r²SCAN+rVV10 with independent particles and HSE06's gap run on Na2CaTeBr2 in I4/mmm, No. 139 finished: ε∞ (IPA) = 3.83, Abbe number (νd) = 14.5, polarization anisotropy of the absorption onset = 1.18 eV, photovoltaic efficiency limit for an absorber thickness of 500 nm = 2.8 %, absorption coefficient at 589 nm = 0.00 per μm
r²SCAN+rVV10 run on Ba5As3 in P63/mcm finished: mean atomic volume = 36.9 Å3/atom
r²SCAN+rVV10 run on thallium gallium diselenide in I4/mcm, No. 140 finished: mean atomic volume = 25.9 Å3/atom [measured: volume 26.01 Å³/atom (diffraction)]
r²SCAN run on KCdP in P6_3/mmc, No. 194 finished: magnetization M = 0.00 μ_B/atom
r²SCAN run on MgF6 in I4/mmm, No. 139 finished: magnetization M = 0.00 μ_B/atom
r²SCAN+rVV10 run on Pb2Si2PoO8 in C2/m finished: mean atomic volume = 13.3 Å3/atom
Boltzmann equation in PET-MAD, on a structure that the potential relaxed and DFT didn't run on CaBeAsF in R-3m, No. 166, temperature: 300 finished: coherence (tunnelling) conductivity normalised to total κL at 300 K (BTE, MLIP force constants) = 1 %, four-phonon scattering fraction for heat-carrying phonons at 300 K (BTE, MLIP) = 9 %, phonon mean free path at which the normalized cumulative κL reaches 0.5 (BTE with an MLFF, T = 300 K) = 24.3 nm
r²SCAN+rVV10 run on Cs2PdCl5 in I4/mmm, No. 139 finished: mean atomic volume = 32.0 Å3/atom